Calculations on C10H4Cl2N2S (P-1, no. 2) (at a pressure of 6 GPa) with r²SCAN+D3(BJ) yield a volume per atom of 10.1 Å^3/atom. Experiment gives C10H4Cl2N2S (P-1) at ambient pressure a volume of 13.25 Å³/atom (299 K, diffraction). Calculations on Al3Co2Cu (I4/mmm, no. 139) with PBEsol yield a volume per atom of 11.8 Å^3/atom. Calculations on Al2Ga3AsNP3 (C222_1, no. 20) ((001) biaxial strain, ε = +0.5%) with r2SCAN yield a volume per atom of 18.5 Å^3/atom. Calculations on Al3PtRu2 (P4/mmm, no. 123) with SevenNet-l3i5 (machine-learned potential) yield a volume per atom of 13.8 Å^3/atom. Calculations on Sn5Ge10Pb (P3m1) (+1% biaxial strain in the (0001) plane) with r2SCAN yield a volume per atom of 28.1 Å^3/atom. Calculations on LiRb2AsF6 (Fm-3m, no. 225) with rVV10 yield a volume per atom of 14.8 Å^3/atom. Calculations on ordered Ga0.6Al0.4P0.8As0.2 (R3m, no. 160) ((0001) biaxial strain, ε = +1.5%) with GFN1-xTB (tight binding) yield a volume per atom of 22.7 Å^3/atom. Calculations on Hg7Se6Te (R3m, no. 160) (at a pressure of 1 GPa) with MACE-MPA-0+D3(BJ) (machine-learned potential) yield a volume per atom of 29.9 Å^3/atom.